Simulation summary

compound & symmetry & case & measured & theory & remark & volume per atom [Å³/atom] \\
\hline
SnSiO4 & Cmmm & - & - & r²SCAN+D3(BJ) & - & 9.8 \\
rock-salt InAs & Fm-3m & - & InAs (F-43m): volume 27.79 Å³/atom (diffraction) & PBEsol & - & 22.5 \\
Zn5S3SeTe & R3m & - & - & Stillinger-Weber (force field) & - & 22.4 \\
hcp cadmium metal & P6_3/mmc & +1% (0001) biaxial strain & unstrained Cd (P63/mmc): volume 21.59 Å³/atom (diffraction) & MACE-MPA-0 (machine-learned potential) & - & 22.9 \\
Fe4PbSi3 & R3 & - & - & MACE-MPA-0 (machine-learned potential) & - & 13.2 \\
SrTiO3 & P4mm & - & SrTiO3 (Pm-3m): volume 11.85 Å³/atom (diffraction) & PET-MAD-S 1.6 (machine-learned potential) & - & 11.9 \\
MgZn3O4 & R3m & +2% uniaxial strain along [1-100] & - & rigid-ion Morse (force field) & - & 11.8 \\
InGaO3 & R-3 & under uniaxial strain of +0.8% in the [0001] direction & unstrained InGaO3 (P63/mmc): volume 11.42 Å³/atom (diffraction) & PBEsol & - & 11.2 \\
TiNbC2 & P4/mmm & at 4.5 GPa & - & revPBE & - & 10.7 \\
CuCoPtNi & Pmmm & -1.5% biaxial strain in the (100) plane & - & LDA & - & 11.4 \\
hexagonal-diamond germanium & P6_3/mmc & +3.6% (10-10) biaxial strain & unstrained Ge (Fd-3m): volume 22.63 Å³/atom (298 K, diffraction) & Tersoff (force field) & - & 23.9 \\
LaYAl2O6 & I-42m & -0.5% (001) biaxial strain & - & SevenNet-0 (machine-learned potential) & - & 10.7 \\
rock-salt germanium monoselenide & - & - & GeSe (Pnma): volume 22.57 Å³/atom (diffraction) & PBEsol & - & 21.4 \\
CsNaF2 & R-3m & - & - & r²SCAN+D3(BJ) & - & 18.6 \\
GaBP2 & P-4m2 & - & - & PBEsol & - & 15.5 \\
Al8AsP3Sb4 & R3m & under uniaxial strain of +1% in the [11-20] direction & - & PBEsol & - & 25.1 \\
K6ZnS4 & P63mc & - & - & PBEsol & - & 27.8 \\
NbSe2F & Amm2 & - & - & SevenNet-0 (machine-learned potential) & - & 27.8 \\
ZrTiH2 & Pmmm & -2% (010) biaxial strain & - & PBEsol & - & 11.0 \\
CdMnTe2 & Pm & - & - & PBEsol & - & 31.8 \\
HfZrO4 (hafnium zirconate) & Pc & +1% (010) biaxial strain & - & r²SCAN & - & 11.8 \\
tetragonal strontium zirconium oxide & I4/mcm & under uniaxial strain of +1.6% in the [001] direction & unstrained SrZrO3 (Pnma): volume 13.79 Å³/atom (diffraction) & BLYP & - & 14.7 \\
rock-salt indium(III) nitride & - & - & InN (P63mc): volume 15.39 Å³/atom (diffraction) & PBEsol & - & 12.6 \\
GaAlAsSb & P3m1 & at 1 GPa & - & rSCAN & - & 25.4 \\
Pb2ZrSnO6 & R3m & - & - & MACE-MPA-0+D3(BJ) (machine-learned potential) & - & 14.5 \\
Sn4C3Ge & P-4m2 & - & - & PET-OMat-S (machine-learned potential) & - & 19.3 \\
Al2S3 (aluminium sulphide) & R-3c & +1% (0001) biaxial strain & - & PBE & - & 17.8 \\
NbMoS2Se2 & P-6m2 & -1.5% (0001) biaxial strain & - & PBE+D3(BJ) & - & 18.6 \\
NiCu2Al3 & P4/mmm & - & - & EAM (force field) & doubtful: it relaxed to a cell whose proportions differ from the given one's by over 8% & 14.5 \\
AlInSb2 & P-4m2 & under uniaxial strain of -0.75% in the [001] direction & - & PET-OMAD-S (machine-learned potential) & - & 31.7 \\
Ge2Bi2Se5 & Cm & - & - & r²SCAN & - & 28.2 \\
In3GaN4 & Pm & - & - & GFN1-xTB (tight binding) & - & 16.1 \\